crystal & space group & case & functional & remark & result & measured \\
\hline
GaAlSTeSe & P1 & (100) biaxial strain, ε = -1.5% & DFT (PBEsol) & - & onset of strong absorption (10 per μm) 2.401 eV; reflectance at 589 nm 30.99 %; refractive index at 589 nm 3.505; extinction coefficient at 589 nm 0.138; refractive index at 193 nm 1.645; extinction coefficient at 193 nm 2.356 & - \\
beta-BiFeO$_{3}$ & Pnma & - & MS-PBEl & not the ground state & density of states within about 0.4 eV of the Fermi level 0.180 states/eV per atom; spin polarisation near the Fermi level -32.99 %; largest spin moment on one atom 4.129 μB & BiFeO3 (R3c): ordered moment 3.9 μB (for Fe, give or take 0.2, including the spin that spreads onto neighbouring oxygen, at 5 K, by inelastic neutron scattering, on a single crystal) \\
ordered Ba$_{0.5}$Sr$_{0.5}$MgAg & Cmcm & - & LAK & - & density of states within about 0.4 eV of the Fermi level 0.635 states/eV per atom & - \\
ordered Cd$_{0.5}$Hg$_{0.25}$Zn$_{0.25}$Te & Cm & - & hybrid DFT (HSE06) & - & shortest distance from Hg to its first shell of neighbours 2.822 Å; longest distance from Hg to its first shell of neighbours 2.835 Å & - \\
PbSn$_{2}$HgSe$_{4}$ & Imma & ordered, space group Imma, 62% unlike pairs & hybrid DFT (HSE06) & doubtful: it includes the strain energy of another functional's geometry & energy relative to the P2/m order -0.168 meV/atom & - \\
Sc$_{4}$SnPTe$_{2}$ & P2/m & - & MACE-MPA-0 (machine-learned potential) & - & lowest optical phonon at the zone centre (negative if imaginary) 65.39 cm⁻¹ & - \\
wolframite-type InVO$_{4}$ & P2/c & - & HLE17 & doubtful & electron effective mass 3.08 m_e & - \\
MgZn$_{5}$Se$_{6}$ & R32 & - & hybrid DFT (HSE06) & - & onset of strong absorption (10 per μm) 3.346 eV; reflectance at 589 nm 20.52 %; refractive index at 589 nm 2.654; extinction coefficient at 589 nm 0.063; refractive index at 193 nm 2.103; extinction coefficient at 193 nm 2.039 & - \\
ordered In$_{0.6}$Al$_{0.4}$As$_{0.2}$Sb$_{0.8}$ & C2 & - & hybrid DFT (HSE06) & - & onset of strong absorption (10 per μm) 2.050 eV; reflectance at 589 nm 41.63 %; refractive index at 589 nm 4.553; extinction coefficient at 589 nm 0.606; refractive index at 193 nm 0.942; extinction coefficient at 193 nm 2.378 & - \\
Ta$_{5}$Pd$_{2}$ & I4/mmm & - & EAM (force field) & - & bulk modulus 178 GPa & - \\
Pb6S2SeTe3 & C2/m & +0.75% biaxial strain in the (001) plane & SevenNet-0 (machine-learned potential) & - & energy relative to the unstrained cell 0.520 meV/atom; mean in-plane stress, positive in tension 0.354 GPa & - \\
LaYP$_{2}$ & R-3m & - & rMS-RPBEl & - & density of states within about 0.2 eV of the Fermi level 0.069 states/eV per atom & - \\
C$_{3}$H$_{12}$AlN & R3m & (11-20) biaxial strain, ε = +2.4% & HSE06+D3 & - & lattice constant c 6.713 Å; density 0.912 g/cm³; mean distance to the nearest neighbour 1.233 Å; shortest distance from C to its first shell of neighbours 1.090 Å; longest distance from C to its first shell of neighbours 1.094 Å; strain normal to the (11-20) plane -2.608 % & - \\
Co$_{3}$CuInSn & P3m1 & - & vdW-DF-cx & - & formation energy 0.16 eV/atom & - \\
Ti$_{3}$Cr$_{5}$ & Im-3m & - & PET-OMat-S (machine-learned potential) & - & volume 13.5 Å³/atom & - \\
PtPdV$_{6}$Si$_{4}$ & Pm & uniaxial strain ε = -3% along [010] & optB88-vdW & - & density of states within about 0.4 eV of the Fermi level 0.787 states/eV per atom & - \\
SnGe$_{2}$C$_{2}$ & Imm2 & - & DFT (r2SCAN) & - & formation energy 1.10 eV/atom & - \\
AgCu2TiSe4 & I-42m & - & DFT (PBEsol) & - & density of states within about 0.2 eV of the Fermi level 0.748 states/eV per atom & - \\
ZrSnSSe$_{3}$ & Cm & - & rVV10 & - & formation energy -0.82 eV/atom & - \\
ScZr$_{4}$Tl$_{5}$ & P4/mmm & - & DFT (r2SCAN) & doubtful: it includes the strain energy of another functional's geometry & formation energy -0.19 eV/atom & - \\
V & Im-3m & +2% biaxial strain in the (111) plane & DFT (LDA) & - & theoretical band gap 0.00 eV & unstrained V (Im-3m): band gap 0 eV (a metal, no gap) \\
Ruddlesden-Popper Ba$_{4}$Zr$_{3}$S$_{10}$ & I4/mmm & uniaxial strain ε = -3% along [110] & hybrid DFT (HSE06) & - & lattice constant a 4.969 Å; lattice constant c 35.78 Å; density 4.303 g/cm³; mean distance to the nearest neighbour 2.678 Å; shortest distance from S to its first shell of neighbours 2.484 Å; longest distance from S to its first shell of neighbours 2.601 Å & - \\
HgZnSi2O6 & P3m1 & - & DFT (r2SCAN) & - & density 6.619 g/cm³; mean distance to the nearest neighbour 1.808 Å; lattice constant a 3.161 Å; lattice constant c 12.12 Å; mean distance from the Hg site to its 6 nearest neighbours 2.359 Å & - \\
Ba$_{2}$Sr$_{4}$N$_{3}$H$_{3}$ & C2/m & (010) plane strained biaxially by +1.5%, remaining dimensions unchanged & DFT (r2SCAN) & doubtful & hole mass (harmonic mean over directions) 2.159 m_e & - \\
Sr2GeO2S2 & C2/m & - & DFT (PBEsol) & - & elastic Debye temperature 363.5 K & - \\
AuRhO$_{2}$ & R-3m & - & hybrid DFT (HSE06) & doubtful: two programs disagree under PBEsol & lattice constant c 18.24 Å; mean distance to the nearest neighbour 2.044 Å; shortest distance from Au to its first shell of neighbours 2.057 Å; longest distance from Au to its first shell of neighbours 2.057 Å & - \\
Ga$_{3}$Al$_{3}$P$_{4}$Sb$_{2}$ & P3m1 & - & r²SCAN+rVV10 & doubtful: the gap is so narrow that the bands may be inverted & electron effective mass 0.12 m_e & - \\
Ba2GaO3Br & P4/nmm & on the lattice of Ba2InO3Br & hybrid DFT (HSE06) & doubtful & hole mass (harmonic mean over directions) 1.556 m_e & - \\
GePbC$_{2}$ & P3m1 & - & r²SCAN+rVV10 & - & density of states within about 0.4 eV of the Fermi level 0.114 states/eV per atom & - \\
Co$_{2}$PdGeSi$_{2}$ & P4/mmm & - & DFT (PBEsol) & - & formation energy -0.32 eV/atom & - \\
HgPbZnCdS$_{4}$ & Cm & - & DFT (r2SCAN) & - & electron effective mass 0.34 m_e & - \\
Mo$_{3}$Si$_{5}$C$_{8}$ & P3m1 & - & DFT (PBEsol) & - & formation energy 0.16 eV/atom & - \\